Compound & Symmetry & Case & Functional & Remark & Result & measured \\
\hline
Pt2WTiSi4 & P2/m & - & PET-OMat-S (machine-learned potential) & - & bulk elastic modulus 165 GPa & - \\
Au2Ni6La4SiGe7 & I-42m & - & DFT-r2SCAN & - & volumetric mass density 8.575 g/cm³; ⟨d_NN⟩ 2.582 Å; a-axis lattice constant 5.996 Å; c-axis length 19.80 Å; mean bond length between the Au site and its 4 nearest neighbours 2.556 Å & - \\
Pb2Co2FeMn & Pmc21 & - & MGGAC & - & density of states within about 0.4 eV of the Fermi energy 0.536 states/eV per atom; spin polarization near E_F -37.07 %; highest spin moment of any atom 3.741 Bohr magnetons & - \\
SnTeS4 & P2/m & - & rev-vdW-DF2 & doubtful & m_h* (harmonic average over directions) 0.516 m0 & - \\
Heusler Ni2MnSb & Fm-3m & - & PET-OMat-S (machine-learned potential) & without LO-TO splitting & highest-frequency Γ mode without LO–TO splitting 195 cm^-1 & - \\
MnLaSbO6 & P312 & +2% biaxial strain in the (0001) plane & mBEEF & - & calculated E_g 2.51 eV & - \\
MoV3C4 & P4/mmm & on the lattice of V3CrC4 & DFT-HSE06 & - & single-crystal elastic constant C33 972.5 GPa; single-crystal elastic constant C44 234.3 GPa; ν_VRH 0.235; longitudinal sound velocity v_l (polycrystalline) 10.82 km/s; polycrystalline transverse sound velocity 6.369 km/s; Debye temperature from elastic wave velocities 1029 K & - \\
copper germanium sulfide & Imm2 & +4.5% biaxial strain in the (100) plane, other dimensions held & DFT-r2SCAN & - & calculated E_g 0.00 eV & unstrained Cu2GeS3 (Cc): band gap 1.59 eV (exciton photoluminescence) \\